Simulation summary

r²SCAN+D3(BJ) predicts that monoclinic wolframite scandium orthoniobate (+3% (001) biaxial strain) (remark: without LO-TO splitting) has a highest-frequency Γ mode without LO–TO splitting of 797 cm^-1.
SevenNet-l3i5 (machine-learned potential) predicts that HfN6Nb2Ti2Zr in No. 38 has a G_VRH of 109.4 GPa, a VRH Young's modulus of 289.1 GPa, a maximum phonon frequency at Γ (simulation cell) of 547.3 cm^-1, a VRH Poisson's ratio of 0.322, a longitudinal acoustic velocity (polycrystalline average) of 7.201 km s⁻¹ and a polycrystalline transverse sound velocity of 3.693 km s⁻¹.
SevenNet-l3i5 (machine-learned potential) predicts that AlInO6SnSr in No. 146 has an elastic stiffness constant C44 of 51.92 GPa, a maximum phonon frequency at Γ (simulation cell) of 644.4 cm^-1, an alloy formation enthalpy from the R3 parent compounds SrIn2SnO6 and SrAl2SnO6 of -2.302 meV/atom, a VRH Poisson's ratio of 0.308, a longitudinal acoustic velocity (polycrystalline average) of 6.061 km s⁻¹ and a polycrystalline transverse sound velocity of 3.193 km s⁻¹.
GGA-PBEsol gives CoFeSiTi in No. 216 (+0.75% (001) biaxial strain) a total magnetic moment per atom of 0.2 μ_B/atom. When unstrained CoFeSiTi (F-43m) is measured, the saturation moment per atom is 0.3108 μB (magnetometry).